Computed values

Within DFT-PBEsol, In<sub>2</sub>AlP<sub>3</sub> (P3m1) (remark: without LO-TO splitting) is found to have a top zone-centre optical mode of 426 1/cm.

Cr2IrAu5 (I4/mmm) was studied in MACE-MPA-0 (machine-learned potential), where its volume per atom equals 16.8 Å^3/atom.

TaSe<sub>2</sub>F (Imma) was studied in rev-vdW-DF2, where its N(E) within ~0.2 eV of E<sub>F</sub> equals 0.219 states/eV per atom.

Kr (P63/mmc) (at 3 GPa) was studied in rVV10, where its lowest optical-branch frequency at the BZ center (negative for an imaginary mode) equals 47.64 1/cm.

ordered Sn<sub>0.5</sub>Ge<sub>0.5</sub> (F-43m) was studied in DFT-PBEsol, where its lattice constant a equals 6.116 Å, its crystal density equals 5.555 g cm⁻³, its average distance from each atom to its closest neighbor equals 2.648 Å, its shortest Ge–neighbor distance in the first coordination shell equals 2.648 Å and its longest Ge bond length in the first coordination shell equals 2.648 Å.

Ba2AuO2Br (R-3m) was studied in DFT-PBEsol, where its G<sub>VRH</sub> equals 13.89 GPa, its E<sub>VRH</sub> equals 37.82 GPa, its elastic constant C<sub>11</sub> equals 70.74 GPa, its elastic constant C<sub>12</sub> equals 40.88 GPa and its elastic constant C<sub>13</sub> equals 30.93 GPa.

K<sub>2</sub>HgTe<sub>2</sub> (I4/mmm) was studied in DFT-PBEsol, where its E<sub>form</sub> equals -0.67 eV/atom.

1T-PdSe2 (P-3m1) was studied in r2SCAN+rVV10 (remark: without LO-TO splitting), where its top zone-centre optical mode equals 231 1/cm. Experiment gives PdSe2 (orthorhombic puckered pentagonal layered, Pbca) a highest zone-centre phonon of 271.5 cm⁻¹ (300 K, Raman).

MgV2O6 (C2/m) (-0.8% biaxial strain in the (010) plane) was studied in r2SCANh, where its theoretical min. direct gap equals 4.036 eV.

TiNbSi<sub>4</sub>C<sub>6</sub> (Pmm2) was studied in HISS, where its lowest optical-branch frequency at the BZ center (negative for an imaginary mode) equals 115.0 1/cm.

Within DFT-r2SCAN, Ag2HgBr2I2 (P1) is found to have an E<sub>form</sub> of -0.53 eV/atom.

Within DFT-r2SCAN, Ni2Fe3 (Immm) (remark: doubtful: it relaxed to a cell whose proportions differ from the given one's by over 8%) is found to have a lowest optical-branch frequency at the BZ center (negative for an imaginary mode) of 126.5 1/cm.

ordered AuBr<sub>0.5</sub>I<sub>0.5</sub> (P4<sub>2</sub>cm) was studied in DFT (LDA), where its volume per atom equals 27.1 Å^3/atom.

Within DFT-PBEsol, rock-salt PbSe (Fm-3m) is found to have a theoretical energy gap of 0.17 eV. In the lab, PbSe (Fm-3m) shows a band gap of 0.28 eV (300 K).

BiSbOS<sub>2</sub> (P4/nmm) (biaxial ε<sub>∥</sub> = -3%, (001) plane) was studied in rVV10 (remark: without LO-TO splitting), where its top zone-centre optical mode equals 480 1/cm.

Within DFT-r2SCAN, MoGe (P4/nmm) is found to have an electron-phonon resistivity at 300 K of 19.3 μΩ cm.

Within OFR2, delafossite PdCoO<sub>2</sub> (biaxial ε<sub>∥</sub> = -1.6%, (10-10) plane) is found to have a N(E) within ~0.2 eV of E<sub>F</sub> of 0.131 states/eV per atom.

MnAl<sub>5</sub> (P-62m) (biaxial ε<sub>∥</sub> = +0.5%, (0001) plane) was studied in DFT-PBEsol, where its volume per atom equals 14.2 Å^3/atom.

Within r2SCAN+rVV10, NiAu<sub>3</sub> (P4/mmm) (-4.5% (001) biaxial strain, out-of-plane dimension fixed) is found to have a theoretical energy gap of 0.00 eV.

Within DFT-r2SCAN, RuIr2Si2 (P-3m1) is found to have a lattice constant a of 3.973 Å, a cell length c of 5.115 Å, a crystal density of 12.86 g cm⁻³ and an average distance from each atom to its closest neighbor of 2.412 Å.

ordered K<sub>0.5</sub>Na<sub>0.5</sub>TlI<sub>2</sub> (P2/m) was studied in HISS+SOC, where its theoretical energy gap equals 3.40 eV.

Ca<sub>2</sub>Zr<sub>3</sub>O<sub>8</sub> (C2/m) was studied in DFT-r2SCAN, where its lowest optical-branch frequency at the BZ center (negative for an imaginary mode) equals 108.8 1/cm, its average high-frequency dielectric constant equals 3.727 and its polarization-averaged long-wavelength refractive index equals 1.931.

ordered Cu<sub>2</sub>Sn<sub>0.5</sub>Si<sub>0.5</sub>S<sub>3</sub> (Cm) was studied in DFT-PBEsol (remark: without LO-TO splitting), where its top zone-centre optical mode equals 512 1/cm.

Within r2SCAN+D3(BJ), ordered In<sub>0.2</sub>Al<sub>0.8</sub>P (R3m) is found to have a volume per atom of 21.3 Å^3/atom.